MnTcO3 (R-3)
functional: r2SCAN+U
modulus of rigidity (G): 61 GPa
Young modulus: 162 GPa

O5 Si1 Ti1 V1 (C2/c, no. 15)
functional: r2SCAN+U
modulus of rigidity (G): 101 GPa
Young modulus: 256 GPa

LiMn2O4 (P41)
functional: r2SCAN+U
largest site-resolved magnetic moment: 3.33 Bohr magnetons
saturation magnetisation μ_0M_s: 0.00 T
FM stabilisation energy against the most favourable competing order: -13.8 meV per magnetic atom

marcasite-type osmium diphosphide (Pnnm, no. 58)
functional: r2SCAN+rVV10
cell volume per atom: 14.7 Å³ per atom
observed: volume 14.45 Å³/atom (120 K, diffraction)

monoclinic indium vanadate (C2/m, no. 12)
functional: a fit to the RPA's screening (on r2SCAN's bands)
inverse screening length: 1.34 Å⁻¹

N1 Sc2 Ta2 (P4/nmm, no. 129)
functional: r2SCAN
remark: the magnetic order is undecided
largest site-resolved magnetic moment: 0.48 Bohr magnetons
saturation magnetisation μ_0M_s: 0.03 T
absolute spin polarisation at the Fermi level: 3 %
FM stabilisation energy against the most favourable competing order: 0.0 meV per magnetic atom

ordered Hg0.6Cd0.4Te (P3221, no. 154)
functional: r2SCAN+rVV10
E_f: -0.27 eV/atom

SrYO2 (P21/m)
functional: r2SCAN
remark: the magnetic order is undecided
largest site-resolved magnetic moment: 0.13 Bohr magnetons
saturation magnetisation μ_0M_s: 0.00 T
absolute spin polarisation at the Fermi level: 8 %